Calculated properties

Task: estimate the HISS+SOC result for CuLaSrSe<sub>3</sub> [P2<sub>1</sub>/m, No. 11].
Answer: calculated minimum vertical band gap 1.812 eV

Q: What does HSEsol give for the RuSbAs (010) surface [P2<sub>1</sub>/c, No. 14] (d<sub>slab</sub> = 12.8 Å)?
A: The calculated minimum vertical band gap is 0.629 eV.

Q: What does HISS give for the CdCu<sub>2</sub>SiS<sub>2</sub>Se<sub>2</sub> (110) surface [Fmm2, No. 42] (d<sub>slab</sub> = 8.3 Å)?
A: The calculated minimum vertical band gap is 1.546 eV.

Task: estimate the HISS+SOC result for the monazite-type PbSeO<sub>4</sub> (001) surface (d<sub>slab</sub> = 3.5 Å).
Answer: calculated minimum vertical band gap 5.605 eV
Experiment gives bulk PbSeO4 (P21/c) a band gap of 4.3 eV (powder, diffuse reflectance).

Q: What does HSE12 give for the AuSrSbTe<sub>3</sub> (010) surface [P2<sub>1</sub>/m, No. 11] (d<sub>slab</sub> = 11.0 Å)?
A: The calculated minimum vertical band gap is 1.501 eV.

Q: What does HSE06 give for the TaSr<sub>2</sub>N<sub>3</sub> (001) surface [C2/c, No. 15] (d<sub>slab</sub> = 18.7 Å)?
A: The calculated minimum vertical band gap is 2.773 eV.

Task: estimate the MS1 result for K<sub>2</sub>FrH<sub>3</sub> [P-3m1, No. 164].
Answer: calculated minimum vertical band gap 3.052 eV

Task: estimate the r²SCAN result for NaTl2AlF6 [Fm-3m].
Answer: calculated minimum vertical band gap 4.906 eV

Task: estimate the HSE06 result for the Hg<sub>4</sub>MgSTe<sub>4</sub> (100) surface [I-4m2, No. 119] (d<sub>slab</sub> = 4.5 Å).
Answer: calculated minimum vertical band gap 1.565 eV

Q: What does N12-SX give for the KN<sub>3</sub> (11-20) surface [R-3m, No. 166] (d<sub>slab</sub> = 10.3 Å)?
A: The calculated minimum vertical band gap is 4.550 eV.

Task: estimate the HISS result for the (11-20) surface of CsNaPH [P3m1] (10.2 Å film).
Answer: calculated minimum vertical band gap 1.849 eV

Task: estimate the LDA result for MgRbSb [P4/nmm, No. 129].
Answer: calculated minimum vertical band gap 1.092 eV

Q: What does MS-B86bl give for SiSn [P4<sub>3</sub>22, No. 95]?
A: The calculated minimum vertical band gap is 0.241 eV.

Task: estimate the r²SCAN+D3(BJ) result for Sn<sub>3</sub>Zr<sub>2</sub>S<sub>7</sub>Se<sub>3</sub> [Cm, No. 8].
Answer: calculated minimum vertical band gap 1.299 eV

Task: estimate the HSE06 result for SnPb<sub>5</sub>Se<sub>6</sub> [Amm2, No. 38].
Answer: calculated minimum vertical band gap 1.179 eV

Task: estimate the HISS result for the CoMgAs (010) surface [Pnma, No. 62] (d<sub>slab</sub> = 3.9 Å) (remark: doubtful).
Answer: calculated minimum vertical band gap 0.659 eV

Task: estimate the HSE06 result for the ZnCdMg<sub>2</sub>Se<sub>4</sub> (100) surface [I-42m, No. 121] (d<sub>slab</sub> = 11.8 Å).
Answer: calculated minimum vertical band gap 1.570 eV

Q: What does HSE12 give for a sheet of ZnIn2S4 [R3m] (1 layer)?
A: The calculated minimum vertical band gap is 0.346 eV.
Experiment gives ZnIn2S4 (hexagonal layered, P63mc) a band gap of 2.88 eV (few layers, 20 layers, optical absorption).

Task: estimate the r²SCAN+D3(BJ)-ATM result for the AgLaOSe (101) surface [P4/nmm, No. 129] (d<sub>slab</sub> = 11.2 Å).
Answer: calculated minimum vertical band gap 1.538 eV

Task: estimate the HISS result for the (010) surface of In2Ga2STe5 [Cm] (6.2 Å film) (remark: doubtful: the cells may differ in a second way, such as a distortion that only some of them made, so their differences needn't come from the stated change).
Answer: calculated minimum vertical band gap 2.165 eV

Task: estimate the r²SCAN result for the CaCs<sub>2</sub>Cl<sub>2</sub>I<sub>2</sub> (100) surface [I4/mmm, No. 139] (d<sub>slab</sub> = 5.4 Å).
Answer: calculated minimum vertical band gap 4.771 eV

Task: estimate the N12-SX result for the AuLaS<sub>2</sub> (10-10) surface [R-3m, No. 166] (d<sub>slab</sub> = 7.7 Å).
Answer: calculated minimum vertical band gap 0.623 eV

Q: What does r²SCAN+D3(BJ) give for a sheet of MgPb2I6 [C2/m] (3 layers)?
A: The calculated minimum vertical band gap is 3.140 eV.

Q: What does PBEsol give for the NbLuO<sub>4</sub> (001) surface [C2/m, No. 12] (d<sub>slab</sub> = 6.7 Å)?
A: The calculated minimum vertical band gap is 3.884 eV.

Q: What does HSE06 give for the HgMgSe<sub>2</sub> (110) surface [I-42d, No. 122] (d<sub>slab</sub> = 4.2 Å)?
A: The calculated minimum vertical band gap is 2.814 eV.

Task: estimate the HSE03 result for the (11-20) surface of TlAsTe2 [R3m] (10.4 Å film).
Answer: calculated minimum vertical band gap 1.272 eV

Q: What does HSE06 give for the AlIn<sub>5</sub>As<sub>6</sub> (10-10) surface [P31m, No. 157] (d<sub>slab</sub> = 12.7 Å)?
A: The calculated minimum vertical band gap is 1.494 eV.

Q: What does HSE06 give for YBO<sub>2</sub>Se [Cmc2<sub>1</sub>, No. 36]?
A: The calculated minimum vertical band gap is 3.870 eV.

Task: estimate the PBEsol result for the WTaO<sub>4</sub> (100) surface [Pmn2<sub>1</sub>, No. 31] (d<sub>slab</sub> = 5.5 Å).
Answer: calculated minimum vertical band gap 0.461 eV

Q: What does r²SCAN give for B<sub>2</sub>PAs [I-42d, No. 122]?
A: The calculated minimum vertical band gap is 1.573 eV.

Task: estimate the LDA result for the HgK<sub>2</sub>Te<sub>2</sub> (010) surface [C2/m, No. 12] (d<sub>slab</sub> = 3.5 Å).
Answer: calculated minimum vertical band gap 1.591 eV

Task: estimate the MS0 result for the GaIn<sub>4</sub>As<sub>5</sub> (100) surface [I-4, No. 82] (d<sub>slab</sub> = 19.0 Å).
Answer: calculated minimum vertical band gap 0.872 eV
When In0.8Ga0.2As (alloy, zinc blende, F-43m) is measured, the band gap is 0.56 eV (film, 77 K, photoluminescence).